First-principles data

| compound | space group | system | method | remark | result | observed |
|---|---|---|---|---|---|---|
| Ti4CdP4S | #139 | at p = 16 GPa | DFT (PBE) | - | density of states within about 0.2 eV of the Fermi level 0.574 states/eV per atom | - |
| TaWS2Te2 | - | 2D sheet | DFT (r2SCAN) | - | density of states within about 0.2 eV of the Fermi level 0.537 states/eV per atom | - |
| Ni2PdTiSi4 | #6 | (001) plane strained biaxially by -3% | revPBE | - | density of states within about 0.2 eV of the Fermi level 0.527 states/eV per atom; energy relative to the unstrained cell 11.97 meV/atom; mean in-plane stress, positive in tension -4.544 GPa | - |
| hcp Ni | P63/mmc | -1.6% biaxial strain in the (11-20) plane | DFT (PBEsol) | - | density of states within about 0.2 eV of the Fermi level 1.975 states/eV per atom; mean Fermi velocity 2.118 10⁵ m/s; spin polarisation near the Fermi level -82.93 %; largest spin moment on one atom 0.624 μB; energy relative to the unstrained cell 6.465 meV/atom; mean in-plane stress, positive in tension -5.859 GPa | unstrained Ni (Fm-3m): ordered moment 0.62 μB (for Ni, neutron scattering) |
| AgNi2Co2 | #166 | - | RPBE | - | density of states within about 0.2 eV of the Fermi level 1.218 states/eV per atom; spin polarisation near the Fermi level -75.09 %; largest spin moment on one atom 1.728 μB | - |
| Al4AgNiCo2 | #47 | -1% axial strain in the [100] direction | DFT (PBE) | - | density of states within about 0.2 eV of the Fermi level 0.392 states/eV per atom; spin polarisation near the Fermi level 5.51 %; largest spin moment on one atom 0.575 μB | - |
| Ni4Pt2FeCo | #47 | - | DFT (PBEsol) | - | density of states within about 0.2 eV of the Fermi level 1.202 states/eV per atom; spin polarisation near the Fermi level -67.45 %; largest spin moment on one atom 2.961 μB | - |
| ZnMnTe2 | #164 | - | DFT (r2SCAN) | not the ground state | density of states within about 0.2 eV of the Fermi level 0.171 states/eV per atom; mean Fermi velocity 4.648 10⁵ m/s; spin polarisation near the Fermi level 40.99 %; largest spin moment on one atom 4.306 μB | - |
| ReMoTe4 | #187 | - | DFT (LDA) | - | density of states within about 0.2 eV of the Fermi level 0.642 states/eV per atom; largest spin moment on one atom 0.000 μB | - |
| B1 ScN | - | - | DFT (LDA) | - | density of states within about 0.2 eV of the Fermi level 0.036 states/eV per atom | - |
| NiPtSi2 | #26 | - | DFT (PBEsol) | - | density of states within about 0.2 eV of the Fermi level 0.247 states/eV per atom | - |
| Ni4SiGe3 | #6 | (010) plane strained biaxially by +2.4% | optB88-vdW | - | density of states within about 0.2 eV of the Fermi level 0.352 states/eV per atom | - |
| Be3NBi | #47 | - | DFT (PBE) | - | density of states within about 0.2 eV of the Fermi level 0.281 states/eV per atom | - |
| CoP4 | #71 | at p = 6 GPa | SCAN | - | density of states within about 0.2 eV of the Fermi level 0.470 states/eV per atom | - |
| BiIn3Se2Te4 | R3m | - | rev-vdW-DF2 | - | density of states within about 0.2 eV of the Fermi level 0.248 states/eV per atom | - |
| WVSe4 | #187 | - | DFT (LDA) | - | density of states within about 0.2 eV of the Fermi level 0.469 states/eV per atom; spin polarisation near the Fermi level -12.95 %; largest spin moment on one atom 0.452 μB | - |